Computed values

bismuth molybdenum nitride BiMoN3 [Ama2, no. 40] / evGW0@r2SCAN / calculated Eg 1.26 eV
Fe [Fm-3m, no. 225], noncollinear tetrahedral spin configuration / GGA-PBEsol / calculated Eg 0.00 eV; vs observed: Fe (Im-3m): band gap = 0 eV (a metal, no gap)